At the DFT-HSE06 level, indium on the silicon site in SrPdAuSi$_2$ (I$\bar{4}$m2, no. 119) (substitution level 1/10) shows a near-Fermi-level density of states (DOS, window half-width ≈ 0.4 eV) of 0.343 states/eV per atom. At the DFT-PBEsol level, MnRuBi$_2$P$_2$ (Pm, no. 6) (remark: doubtful: it relaxed to a cell whose proportions differ from the given one's by over 8%) shows an E$_{form}$ of -0.12 eV per atom. At the r²SCAN+D3(BJ) level, a neutral vacancy on the tellurium sublattice (site 1 of 6) in scandium(III) telluride (P$\bar{1}$, no. 2) (supercell size: 40 atoms, chemical potential limit: Sc-rich) shows a formation enthalpy of 1.30 eV. At the HSEsol level, an Ag$_5$Al$_2$(110) slab (I4/mmm, no. 139) (6.5-Å-thick slab) shows a WF of 4.35 eV. At the MS-B86bl level, a 2D sheet of TaCoTe$_5$ (Cmcm, no. 63) (1-layer-thick film) (remark: doubtful: it includes the strain energy of another functional's geometry) shows an E$_{form}$ of -0.28 eV per atom. At the DFT-r2SCAN level, Mg2Pd5Ag5 (C2/m) shows a near-Fermi-level density of states (DOS, window half-width ≈ 0.4 eV) of 0.315 states/eV per atom. According to HSEsol, a lithium metazirconate(010) slab (Cmmm, no. 65) (9.5-Å-thick slab) has a theoretical electronic band gap of 5.25 eV. Experimentally, bulk Li2ZrO3 (C2/c) has a smallest direct gap of 5.5 eV (powder, UV-vis diffuse reflectance). At the DFT-r2SCAN level, a Ca$_7$Pd$_2$Au$_2$(010) slab (Imm2, no. 44) (7.6-Å-thick slab) shows a WF of 3.01 eV. At the r²SCAN+D3(BJ)-ATM level, ThIr$_2$Ge$_2$ (P4/nmm, no. 129) (remark: doubtful) shows a near-Fermi-level density of states (DOS, window half-width ≈ 0.2 eV) of 0.463 states/eV per atom. According to SCAN+rVV10, a neutral vacancy on the tin sublattice (next to 1 Ge and 3 Si) in Sn$_2$Ge$_5$Si$_9$ (P1, no. 1) (supercell size: 32 atoms, reference: pure elements) (remark: doubtful: it includes the strain energy of another functional's geometry) has a formation enthalpy of 1.98 eV. At the TASK level, hafnium on the zirconium site (site 1 of 2) in Zr$_3$TiN$_4$ (I4/mmm, no. 139) (16.7% Hf-doped) shows a near-Fermi-level density of states (DOS, window half-width ≈ 0.4 eV) of 0.357 states/eV per atom. At the DFT-r2SCAN level, a neutral niobium antisite on the iron site in NbFe$_2$ (Fd$\bar{3}$m, no. 227) (supercell size: 24 atoms, chemical potential limit: Fe-rich) shows a formation enthalpy of 0.60 eV.